| Crystal | Symmetry | Method | Computed electronic band gap [eV] | observed |
|---|---|---|---|---|
| In4Sb2S9 | P-3c1 | r2SCAN+rVV10 | 1.1 | - |
| lithium niobate-type MgGeO3 | - | r2SCANh | 4.6 | MgGeO3 (Pbca): optical gap 5.68 eV (polycrystal, 295 K, diffuse reflectance) |
| HfZr2Sb4 | I-42d | r2SCAN+rVV10 | 0.0 | - |
| ordered ZnTe0.75S0.25 | P-43m | r2SCAN+rVV10 | 1.5 | - |